Calculated properties

1. carbon dioxide (space group Pbcn, No. 60): optB86b-vdW volume 14.3 Å³ per atom [measured: CO2 (Pa-3): volume = 14.82 Å³/atom (150 K, diffraction)]
2. Al₂Au₆Ni₃Ir (space group P3m1, No. 156): BEEF-vdW volume 16.8 Å³ per atom
3. Sn₂GeTeSe₃ (space group P1, No. 1), P1 order with 46% unlike pairs: DFT (PBEsol) volume 26.6 Å³ per atom
4. pavonite (Bi₃AgS₅), +3% biaxial strain in the (100) plane: DFT (PBEsol) volume 24.5 Å³ per atom [measured: unstrained Bi3AgS5 (C2/m): volume = 24.46 Å³/atom (diffraction)]
5. Sr₄As₂ClBr (space group Imma, No. 74): PET-MAD-S 1.6+D3(BJ) (machine-learned potential) volume 30.9 Å³ per atom
6. PdCo₇ (space group P6̄m2, No. 187): MACE-MPA-0 (machine-learned potential) volume 11.5 Å³ per atom
7. C₈H₆CrO₄ (space group P1̄, No. 2): DFT-LDA volume 10.2 Å³ per atom [measured: volume = 11.65 Å³/atom (137 K, diffraction)]
8. Pt₂HfSSe₅ (space group Cm, No. 8): PET-OMAD-S+D3(BJ) (machine-learned potential) (remark: doubtful: it relaxed to a cell whose proportions differ from the given one's by over 8%) volume 19.7 Å³ per atom
9. NaH₆PO₆ (space group P2₁2₁2₁, No. 19): r2SCAN meta-GGA volume 9.5 Å³ per atom [measured: volume = 9.77 Å³/atom (diffraction)]
10. Ir₃Fe (space group Pm3̄m, No. 221), -0.8% uniaxial strain along [001]: BEEF-vdW volume 14.0 Å³ per atom
11. V₃Hf (space group P4/nmm, No. 129): HISS+SOC (remark: doubtful: it relaxed to a cell whose proportions differ from the given one's by over 8%) volume 15.5 Å³ per atom
12. C₃₀H₃₆Br₂N₂O₄ (space group P1̄, No. 2): r2SCAN+D3(BJ) volume 9.2 Å³ per atom [measured: volume = 9.52 Å³/atom (153 K, diffraction)]
13. ordered RuAs₁.₅P₀.₅ (space group Pm, No. 6): PET-OMAD-S (machine-learned potential) volume 16.0 Å³ per atom
14. Zn₃Cd₂MgS₆ (space group P3m1, No. 156), P3m1 order with 29% unlike pairs: HSE06 hybrid DFT volume 22.2 Å³ per atom
15. Al₂ZnGeO₆ (space group R3, No. 146): DFT-LDA volume 9.0 Å³ per atom
16. AuTaCl6 (space group R-3): r2SCAN meta-GGA volume 24.6 Å³ per atom
17. BaMg2P2O8 (space group P-3), -3% biaxial strain in the (0001) plane: HSE06 hybrid DFT volume 14.9 Å³ per atom
18. TaCs₂OCl₅ (space group I4mm, No. 107): DFT-LDA volume 26.0 Å³ per atom
19. GeSb₂S₄ (space group R3m, No. 160), +1.6% biaxial strain in the (0001) plane: rev-vdW-DF2 volume 23.5 Å³ per atom
20. InBa₅ (space group P4/mmm, No. 123): DFT (PBEsol) volume 51.2 Å³ per atom
21. Cu₃W (space group Immm, No. 71): r2SCAN meta-GGA volume 12.6 Å³ per atom
22. ZnPd₆Ta (space group P4/mmm, No. 123), at 12 GPa: DFT (PBEsol) volume 13.9 Å³ per atom
23. ordered W₀.₅Mo₀.₅Pt (space group Cmmm, No. 65): r2SCAN meta-GGA volume 15.3 Å³ per atom
24. CaMg5ZnCu (space group C2/m): DFT (PBEsol) volume 21.7 Å³ per atom
25. Fe₃VTa₂ (space group R3̄m, No. 166), spins 120° order: DFT (PBEsol) volume 12.8 Å³ per atom
26. Ge₅H₁₀N₂Te₂ (space group C2/c, No. 15), at 6 GPa: rVV10 volume 12.8 Å³ per atom
27. AlMo₃Nb₃Ta (space group R3, No. 146), +0.75% biaxial strain in the (11-20) plane: MACE-MPA-0 (machine-learned potential) volume 17.1 Å³ per atom
28. carbon (space group Cmcm, No. 63): PET-MAD-S 1.6 (machine-learned potential) volume 6.2 Å³ per atom [measured: C (Fd-3m): volume = 5.67 Å³/atom (diffraction)]
29. InAl₃Zn₄La₄ (space group Pm, No. 6), -0.75% uniaxial strain along [100]: HSE06 hybrid DFT volume 23.9 Å³ per atom
30. Ni₇W (space group I4/mmm, No. 139): EAM (force field) volume 11.3 Å³ per atom
31. Be₂Cd₆Se₅Te₃ (space group P3m1, No. 156): r2SCAN meta-GGA volume 28.2 Å³ per atom
32. V2CrCu (space group P4/mmm): HISS volume 12.1 Å³ per atom